Bi4Ti3O12 (Pc): theory against experiment

Polarization: experiment: 50 μC/cm² (electric polarisation, on a single crystal) | calculated: r2SCAN 62.4 μC/cm²